DFT results

trigonal NiPd2IrSi2 (P3m1, trigonal) by PET-OMat-S (machine-learned potential) => elastic constant C44 60.55 GPa, Poisson's ratio (Hill average) 0.366, longitudinal speed of sound in a polycrystal 4.559 km/s, transverse speed of sound in a polycrystal 2.093 km/s, elastic Debye temperature 288.9 K
tetragonal CrHf4N5 (I4/m, tetragonal), -3% biaxial strain in the (001) plane by PBEsol => strain normal to the (001) plane 1.079 %
NaBiTi2O6 (P4/mmm) by LDA => calculated band gap 1.9 eV; vs experiment: Bi0.5Na0.5TiO3 (rhombohedral perovskite, R3c): band gap 3.07 eV (powder, UV-vis absorption)
trigonal BiIn2Ag2 (P3m1, trigonal) by PET-OMat-S (machine-learned potential) (remark: without LO-TO splitting) => highest zone-center phonon 122 cm⁻¹
rhombohedral NbBiC2 (R3m, rhombohedral) by PBE+D3(BJ) => electron effective mass 0.45 electron masses
hexagonal Ni6PSn2 (P-62m, hexagonal) by LDA => volume 13 Å³ per atom
hexagonal PbMgLi2 (P63/mmc, hexagonal) by PBEsol => volume 22 Å³ per atom; vs experiment: PbMgLi2 (Fm-3m): volume 19.49 Å³/atom (diffraction)
rhombohedral ReMoS4 (R3m, rhombohedral) by rev-vdW-DF2 => volume 18 Å³ per atom
orthorhombic ordered In0.5Ga0.5P (Pmmn, orthorhombic) by PBE => density of states within about 0.2 eV of the Fermi level 0.476 states/eV per atom
monoclinic indium monosulfide (InS) (C2/m, monoclinic), at 1.5 GPa by PBE+D3(BJ) => lattice constant a 11.80 Å, lattice constant b 3.939 Å, lattice constant c 3.939 Å, density 5.655 g/cm³, mean distance to the nearest neighbour 2.526 Å, mean distance from the S site to its 3 nearest neighbours 2.706 Å; vs experiment: InS (orthorhombic, Pnnm) at ambient pressure: density 5.2 g/cm³ (298 K)
Ba2FeMoSe6 (I4/m) by PET-OMat-S (machine-learned potential) => lowest optical phonon at the zone centre (negative if imaginary) -115.6 cm⁻¹
8H-zinc sulfide, +4.5% uniaxial strain along [0001], other dimensions held by LDA => calculated smallest direct gap 2.005 eV; vs experiment: unstrained ZnS (8H, P63mc): band gap 3.83 eV